{"compound": "Li2Be2CTe", "space_group": "P4mm", "method": "PBE+D3(BJ)", "volume [Å³/atom]": 12}
{"compound": "Pd3Cu", "space_group": "Cmmm", "system": "biaxial ε∥ = +0.8%, (001) plane", "method": "GGA-PBE", "volume [Å³/atom]": 15}
{"compound": "Ga4AlAs3Sb2", "space_group": "Cm", "system": "biaxial ε∥ = +1.6%, (001) plane", "method": "SevenNet-l3i5 (machine-learned potential)", "volume [Å³/atom]": 26}
{"compound": "AuLi3", "space_group": "Pm-3m", "method": "WC", "volume [Å³/atom]": 15, "lab value": "AuLi3 (Fm-3m): volume = 15.64 Å³/atom (diffraction)"}
{"compound": "ScMo2Cr", "space_group": "P2/m", "system": "biaxial ε∥ = -2%, (100) plane", "method": "GGA-PBE", "volume [Å³/atom]": 16}
{"compound": "Hf2TiGeSi4", "space_group": "Pm", "system": "-1.2% [010] uniaxial strain", "method": "GGA-PBE", "volume [Å³/atom]": 17}
{"compound": "HfSi5N8", "space_group": "Pm", "system": "biaxial ε∥ = +1.2%, (001) plane", "method": "GFN1-xTB (tight binding)", "volume [Å³/atom]": 12}
{"compound": "Si4C3Ge", "space_group": "P-43m", "method": "DFT-LDA", "volume [Å³/atom]": 12}
{"compound": "LuIn3", "space_group": "Pm-3m", "method": "GGA-PBEsol", "volume [Å³/atom]": 23, "lab value": "volume = 23.59 Å³/atom (diffraction)"}
{"compound": "GaP (gallium(III) phosphide)", "space_group": "R-3m", "method": "DFT-LDA", "volume [Å³/atom]": 20, "lab value": "GaP (F-43m): volume = 20.24 Å³/atom (diffraction)"}
{"compound": "R8 germanium", "method": "PET-MAD-S 1.6 (machine-learned potential)", "volume [Å³/atom]": 21, "lab value": "Ge (Fd-3m): volume = 22.64 Å³/atom (298 K, diffraction)"}
{"compound": "B31 nickel monosilicide", "system": "-1% [010] uniaxial strain", "method": "GFN1-xTB (tight binding)", "remark": "doubtful: it relaxed to a cell whose proportions differ from the given one's by over 8%", "volume [Å³/atom]": 14, "lab value": "unstrained NiSi (Pnma): volume = 12.09 Å³/atom (diffraction)"}
{"compound": "MnCo2TiO6", "space_group": "R3", "method": "PET-OMat-S (machine-learned potential)", "volume [Å³/atom]": 10}
{"compound": "LiPtGa2", "space_group": "Fm-3m", "method": "GGA-PBE", "volume [Å³/atom]": 15, "lab value": "volume = 13.87 Å³/atom (diffraction)"}
{"compound": "1T-titanium diselenide", "space_group": "P-3m1", "method": "r2SCAN+rVV10", "volume [Å³/atom]": 22, "lab value": "volume = 21.60 Å³/atom (diffraction)"}
{"compound": "GeZrO4", "space_group": "Cmmm", "method": "GGA-PBEsol", "volume [Å³/atom]": 11, "lab value": "GeZrO4 (I41/a): volume = 10.41 Å³/atom (diffraction)"}